Simulation summary

According to DFT-LDA, Ru (#225) has an atomic volume of 13.1 Å³ per atom. As measured, Ru (P63/mmc) has a volume of 13.55 Å³/atom (diffraction).
According to DFT (r2SCAN), NiPt2IrSi4 (#6) ((100) biaxial strain, ε = +3%) has a density of states within about 0.2 eV of the Fermi energy of 0.260 states/eV per atom.
At the Stillinger-Weber (force field) level, Cd6S3SeTe2 (#156) shows a lowest optical-branch frequency at the BZ center (negative for an imaginary mode) of 32.17 cm-1.
According to PET-OMat-S (machine-learned potential), Nb2ZrHfO8 (#25) (remark: without LO-TO splitting) has an ω_max(Γ) of 648 cm-1.
According to PBE+D3(BJ), Ga3P2As (#156) has an atomic volume of 21.5 Å³ per atom.
According to DFT (PBEsol), h-MgO (P = 16 GPa) has a volume change of -9.537 %.
According to PET-MAD-S 1.6 (machine-learned potential), α-Si3N4 ((0001) biaxial strain, ε = +0.5%) has an atomic volume of 10.5 Å³ per atom. Experiment gives unstrained Si3N4 (P31c) a volume of 10.49 Å³/atom (diffraction).
According to Stillinger-Weber (force field), HgCdSTe (#25) ((001) biaxial strain, ε = +1%) has an atomic volume of 29.3 Å³ per atom.
At the PET-OMat-S (machine-learned potential) level, pyrite-type CdSe2 (Pa-3) (-1% biaxial strain in the (001) plane) shows an atomic volume of 25.6 Å³ per atom.
According to DFT (PBEsol), CuCo5 (#189) (uniaxially strained by +2.4% along [1-100]) (remark: doubtful) has a mean transverse normal strain of -0.735 %.
At the DFT-LDA level, GaInZn3O6 (#160) ((0001) biaxial strain, ε = +3.6%) shows a calculated energy gap of 0.98 eV. Experiment gives GaInZn3O6 (amorphous) an optical gap of 2.95 eV (298 K, nominal target composition, film Zn content differs, Tauc plot).
According to optB88-vdW, Li2CaSiO4 (P3121) has a calculated E_g (direct) of 5.238 eV.
According to PET-OMat-S (machine-learned potential), InGa2As3 (P63mc) has an E_form of -0.27 eV per atom.
According to PBEsol+D3(BJ), Na3SbS4 (I-43m) has a calculated E_g (direct) of 1.865 eV.
At the vdW-DF-C09 level, Ta2NiO6 (#2) shows a net spin moment of 0.22 μB/atom.
According to DFT (PBE), ScBi2AlO6 (R3) (remark: doubtful) has a directionally averaged hole effective mass (harmonic mean) of 1.076 mₑ.
According to mBJ, Mg2Ge2N3Cl3 (R3) (+1.2% biaxial strain in the (10-10) plane) has a calculated energy gap of 2.92 eV.
At the EAM (force field) level, CoPd2Ni3 (C2) shows a G_VRH of 48.40 GPa, a Young's modulus E in the Hill approximation of 130.9 GPa, a ν_VRH of 0.352, a longitudinal wave velocity of the polycrystalline aggregate of 4.633 km s⁻¹, a transverse wave speed c_T in a polycrystalline solid of 2.212 km s⁻¹ and a Θ_D (elastic) of 318.9 K.
According to DFT (r2SCAN), NiPd3Pt4Si8 (#6) ((001) biaxial strain, ε = +1%) has a longest Ni–X distance (X = first-shell neighbor) of 2.918 Å and a strain perpendicular to the (001) plane of -0.828 %.
According to DFT (PBE), GaFeMnAs (#4) has a density of states within about 0.2 eV of the Fermi energy of 0.625 states/eV per atom, a spin polarisation of the electronic states near the Fermi level of -57.43 % and a maximum site-projected spin moment of 1.873 μB.
According to MACE-MPA-0 (machine-learned potential), Ti2O3 (#160) has an atomic volume of 11.1 Å³ per atom. Experiment gives Ti2O3 (R-3c) a volume of 10.53 Å³/atom (diffraction).
According to DFT (PBEsol), Al2Ga2SbBi3 (#6) has a crystallographic density D_x of 7.383 g/cc, a mean NN distance of 2.836 Å, a length of lattice vector a of 5.537 Å, a b-axis lattice constant of 4.366 Å, a lattice constant c of 8.766 Å and a conventional unit-cell parameter β of 90.66 deg.
At the MACE-MPA-0 (machine-learned potential) level, Bi2LiCsO6 (#146) shows a G_VRH of 35.55 GPa, a Young's modulus E in the Hill approximation of 84.09 GPa, a second-order elastic constant C11 of 89.38 GPa, a second-order elastic constant C12 of 15.76 GPa, a second-order elastic constant C13 of 21.06 GPa and a second-order elastic constant C33 of 105.0 GPa.
According to DFT (PBEsol), Ta3VO10 (Amm2) has an atomic volume of 16.3 Å³ per atom.